First-principles data

Al2 Ge1 Ti1 (114) surface (I4/mmm) / LDA / vacuum work function: 4.34 eV
ZnCrO4 (zinc chromate(VI)) (I-4) / r²SCAN / density ρ: 2.66 g/cm3 / ΔE vs. competing phases: 62 meV/atom / cohesion energy: 4.43 eV per atom
As6 Sn5 (R3m) / r²SCAN / density ρ: 6.26 g/cm3 / ΔE vs. competing phases: 66 meV/atom / cohesion energy: 3.05 eV per atom / electronic DOS g(EF): 0.18 per eV per atom
As1 Cu1 Te1 (Pnma) / r²SCAN / net magnetic moment μ: 0.00 μ_B/atom
NaCu4Cd7 (P4/mbm) / PBEsol / density ρ: 8.14 g/cm3 / ΔE vs. competing phases: 101 meV/atom / electronic DOS g(EF): 0.38 per eV per atom
Ti5Ga2 (P21/m), (102) surface / PBEsol / vacuum work function: 3.86 eV
N6 Pb4 Zr9 (R-3m) / r²SCAN / density ρ: 8.94 g/cm3 / ΔE vs. competing phases: 64 meV/atom / cohesion energy: 6.08 eV per atom / electronic DOS g(EF): 0.45 per eV per atom
As2 K1 Rh2 (I4/mmm) / r²SCAN / mean atomic volume: 21.4 Å³/atom
Cu3 P1 S2 Se2 (C2), H_i / the study of a defect (r2SCAN, against HSE06's band edges) / defect formation energy for a midgap Fermi level, minimized over the allowed atomic chemical potentials: 1.74 eV
Cs1 Hf6 N12 Zr3 (P31m) / r²SCAN / ΔE vs. competing phases: 50 meV/atom / electronic DOS g(EF): 0.21 per eV per atom
PbSm2ZrO7 (Ama2) / r²SCAN / enthalpy of formation: -3.01 eV per atom
KNd2Co2Si2 (P4/nmm) / r2SCAN+rVV10 / density ρ: 4.69 g/cm3 / ΔE vs. competing phases: 45 meV/atom / electronic DOS g(EF): 0.33 per eV per atom
I2 S1 Zn2 (10-10) surface (P3m1) / r2SCAN+rVV10 / γ_surf: 0.23 J/m^2
InGaP2 (Pmc21) / HSE06 / computed minimum vertical gap between the valence and conduction bands: 1.81 eV / density ρ: 4.46 g/cm3 / ΔE vs. competing phases: 25 meV/atom; vs experiment: InGaP2 (alloy, F-43m): band gap = 1.9 eV (295 K)
Ba2 Bi1 I2 K1 (R-3m) / HSE06 / computed band gap: 1.69 eV
Cd7 Gd1 Hg7 Li1 Se8 Te8 (P1) / r2SCAN+rVV10 (remark: the magnetic order is undecided) / largest local moment: 6.99 μ_B / spontaneous magnetization: 0.08 T / E(lowest non-FM order) − E(FM): 0.0 meV per magnetic atom